Calculated properties

ordered Mg0.5Cd0.25Zn0.25O [P4/mmm], biaxial ε∥ = -3%, (001) plane; SevenNet-l3i5 (machine-learned potential); volume 10.7 Å³/atom
wurtzite boron nitride, under uniaxial strain of -1.5% in the [11-20] direction; PBEsol; lattice constant a 2.536 Å; lattice constant c 4.206 Å; density 3.550 g/cm³; mean distance to the nearest neighbour 1.546 Å; shortest distance from B to its first shell of neighbours 1.546 Å; longest distance from B to its first shell of neighbours 1.574 Å; vs observed: unstrained BN (wurtzite (B4), P63mc): a = 2.55, c = 4.215 Å (X-ray powder diffraction); unstrained BN (wurtzite, P63mc): density 3.48 g/cm³ (300 K)
bismuth chloride [Pm-3m], biaxial ε∥ = -2%, (001) plane; PBEsol (remark: doubtful: the k-mesh, or the interpolation on it, may be too coarse); mean electronic relative permittivity 5.138; long-wavelength refractive index (mean over directions) 2.267
tantalum pentoxide [Pmmn], under uniaxial strain of -0.75% in the [010] direction; PBE; lattice constant a 3.878 Å; lattice constant b 13.01 Å; lattice constant c 3.915 Å; density 7.432 g/cm³; mean distance to the nearest neighbour 1.907 Å; shortest distance from O to its first shell of neighbours 1.859 Å; vs observed: unstrained Ta2O5 (tantite): density 8.45 g/cm³ (calculated from X-ray cell)
Re2VS4Se2, sheet; r²SCAN (remark: doubtful: it includes the strain energy of another functional's geometry); energy of formation -0.62 eV/atom
Ni2O6Sr3 [R-3c]; r²SCAN; largest spin moment on one atom 1.640 μB
Cd6S3Se2Te [P3m1], biaxial ε∥ = -1.5%, (0001) plane; SevenNet-l3i5 (machine-learned potential); volume 28.5 Å³/atom
F12Pb2TaY [C222]; BLYP (remark: doubtful); mean electron mass 4.87 m_e
K2AgAlCl6 [Fm-3m], -0.8% biaxial strain in the (001) plane; PBE; volume 25.9 Å³/atom
Ge3Si [R-3m], +3% biaxial strain in the (0001) plane; PBEsol; strain normal to the (0001) plane -1.139 %
SrLa2SnO6 [P21/c], at 6 GPa; PBEsol; mean electron mass 0.52 m_e
spinel CoNi2S4 [Fd-3m], +2.4% biaxial strain in the (001) plane, other dimensions held; PBE; density of states within about 0.4 eV of the Fermi level 0.566 states/eV per atom
GeO8Si2Sr2 [P4bm]; PBE; mean electron mass 0.42 m_e
Mo2N3W [C2/m], [001]–[010] shear strain: +6.75%; MACE-MPA-0 (machine-learned potential); energy relative to the unstrained cell 28.36 meV/atom; shear stress 13.41 GPa
Sr2NiTeO6 [I4/m]; PBE (remark: not the ground state); volume 12.8 Å³/atom; vs observed: Sr2NiTeO6 (C2/m): volume 12.34 Å³/atom (diffraction)
C3GeSi3Sn [P3m1], under 3 GPa; TPSS; volume 13.9 Å³/atom